* NaRaIrH₆ (F4̄3m), (110) face, slab thickness = 8.4 Å: HLE17 (remark: doubtful: the cells may differ in a second way, such as a distortion that only some of them made, so their differences needn't come from the stated change) ionization potential (IP) 5.80 eV
* Ta₂VMo₃ (P4/mmm), (101) face, slab thickness = 9.0 Å: HISS+SOC (remark: doubtful: it includes the strain energy of another functional's geometry) surface energy σ 3.42 J m⁻²
* Ti₅MoMn₆ (Immm), (001) face, slab thickness = 12.5 Å: PBEsol+DMFT largest screened d-shell local moment in the paramagnetic phase 1.162 μB, largest unscreened (instantaneous) d-shell local moment 2.328 μB, quasiparticle mass enhancement 1/Z 1.682
* Ti₃RuPd₄ (P4/mmm), neutral interstitial O atom (Oᵢ), 32-atom supercell: SOGGA density of states within about 0.4 eV of the Fermi energy 0.578 states/eV per atom
* MnGaGe (P4/nmm), As replacing Ga (AsGa), substitution level 1/8: DFT (r2SCAN) density of states within about 0.4 eV of the Fermi energy 0.453 states/eV per atom, near-EF spin polarization 8.52 %, total spin moment ms of the cell 19.86 μB, largest on-site spin moment 2.662 μB
* B₅N₂PAs₂ (Cm), neutral N vacancy (VN) (site 1 of 2), 30-site supercell, all Δμ = 0 relative to the elemental phases: hybrid DFT (HSE06) (remark: doubtful: it includes the strain energy of another functional's geometry) ΔEf 4.21 eV
* Sc5Pd4Ge6 (C2/m), neutral Ne interstitial, 30-atom cell: DFT (PBEsol) density of states within about 0.4 eV of the Fermi energy 0.339 states/eV per atom
* Mo₃VTe₈ (P6̄m2), Se replacing Te (Se_Te) (site 3 of 4), substitution level 1/24: r2SCAN+rVV10 total spin moment ms of the cell 3 μB, largest on-site spin moment 1.226 μB
* MnFe₃ (P6₃/mmc), (0001) face, slab thickness = 7.8 Å: DFT (PBEsol) (remark: doubtful) density of states within about 0.2 eV of the Fermi energy 1.107 states/eV per atom, near-EF spin polarization -16.88 %, largest on-site spin moment 2.070 μB
* AgAlO₂ (P6₃/mmc), Pt replacing Al (PtAl), x_Pt = 12.5%: SCAN0 computed largest gap near EF 2.628 eV, computed gap between the highest occupied and lowest unoccupied levels 0.000 eV [experimental value: undoped AgAlO2 (Pna21): band gap = 2.83 eV]
* SrLaRh₂N₂ (P4̄m2), neutral Sr vacancy (VSr), 24-atom supercell: r2SCAN+D3(BJ)-ATM+SOC (remark: doubtful) density of states within about 0.4 eV of the Fermi energy 0.379 states/eV per atom
* NaNb₃O₈ (Pmmn), Cl replacing O (ClO) (site 4 of 5), substitution level 1/32: DFT (r2SCAN) (remark: doubtful: the moment doesn't fit the electron count, so bands are partly filled on this k-mesh) computed largest gap near EF 2.778 eV, computed gap between the highest occupied and lowest unoccupied levels 0.000 eV
* monoclinic LaTaO4 (P21/c): DFT (r2SCAN) length of lattice vector a 7.670 Å, cell parameter along the b axis 5.577 Å, lattice constant c 7.819 Å, interaxial angle β in the conventional cell 101.5 deg [experimental value: a = 7.63, b = 5.579, c = 7.822 Å (monoclinic P21/c, ceramic, 303 K, powder diffraction, on the paper's own axes)]
* Tl₂HgSe₂ (P2₁/c), neutral Se vacancy (VSe), 30-site supercell, all Δμ = 0 relative to the elemental phases: hybrid DFT (HSE06) (remark: doubtful: it includes the strain energy of another functional's geometry) ΔEf 0.95 eV
* Sb₂OS₂ (Cmc2₁), (100) face, slab thickness = 5.8 Å: DFT (r2SCAN) (remark: doubtful: the cells may differ in a second way, such as a distortion that only some of them made, so their differences needn't come from the stated change) ionization potential (IP) 5.34 eV
* La2AsSb (P4/mmm), (110) surface, 12.6 Å film: DFT (r2SCAN) conduction band minimum below the vacuum level 3.92 eV
* PbCuTe₂ (P4/nmm): hybrid DFT (HSE06) computed Eg 0.00 eV
* ordered Sc₀.₅Ga₀.₅N (Cm), (010) face, slab thickness = 5.1 Å: hybrid DFT (HSE06) surface energy σ 1.54 J m⁻²
* CdC₄N₂H₄Cl₂ (C2/m), (100) face, slab thickness = 5.8 Å: r2SCAN+SOC computed min. direct gap 2.688 eV
* CrWCN (P3m1), (112̄0) face, slab thickness = 5.6 Å: PBEsol+DMFT largest screened d-shell local moment in the paramagnetic phase 0.698 μB, largest unscreened (instantaneous) d-shell local moment 2.082 μB, quasiparticle mass enhancement 1/Z 1.395
* D03-ordered Fe₃Al, neutral interstitial O atom (Oᵢ), 32-atom supercell: PBEsol+DMFT largest screened d-shell local moment in the paramagnetic phase 2.312 μB, largest unscreened (instantaneous) d-shell local moment 2.606 μB
* CoGa2 (Cmcm), (001) surface, 22.4 Å film: hybrid DFT (HSE06) WF 4.11 eV
* Ta₈Ir (I4/mmm), neutral Ta vacancy (VTa) (14-fold site), Ta-rich limit, 27-atom supercell: DFT (r2SCAN) ΔEf 3.77 eV
* VNiPtSi3 (I212121): optPBE-vdW net spin moment 0.10 μ_B/atom
* Y₄Ge₇ (P2₁), neutral Ge vacancy (VGe) (site 3 of 4), Y-rich limit, 44-atom supercell: r2SCAN+rVV10 (remark: doubtful: it includes the strain energy of another functional's geometry) ΔEf -1.10 eV
* ordered Hf₀.₂₅Zr₀.₅Ti₀.₂₅Te₂ (P2/m): r2SCAN+D3(BJ) formation energy from the elements -0.98 eV atom⁻¹
* CdHg2Se2Te (Cmc21), (110) surface, 13.2 Å film: DFT (PBEsol) conduction band minimum below the vacuum level 4.64 eV
* ZrSnS₄ (Pmc2₁), two-dimensional structure, 1L: rVV10 conduction band minimum below the vacuum level 6.47 eV
* Zr₆C₃O₂ (C2/m): hybrid DFT (HSE06) (remark: doubtful: it includes the strain energy of another functional's geometry) formation energy from the elements -1.66 eV atom⁻¹
* La₂PdGe₂ (C2/m), (010) face, slab thickness = 6.6 Å: vdW-DF3-opt1 WF 3.55 eV
* NbMo₅ (C2/m), (010) face, slab thickness = 4.5 Å: hybrid DFT (HSE06) computed Eg 0.00 eV
* MgPt₆Pd (Fm3̄m), Li replacing Mg (LiMg), substitution level 1/4: hybrid DFT (HSE06) (remark: doubtful) substitution energy E_sub 0.79 eV